In the lab, NaBF4 (Cmcm) shows a = 6.837, b = 6.262, c = 6.792 Å (diffraction, on the paper's own axes). revTPSS gives ferruccite (sodium tetrafluoroborate) a lattice constant a of 6.986 Å, a lattice constant b of 6.309 Å and a lattice constant c of 6.968 Å.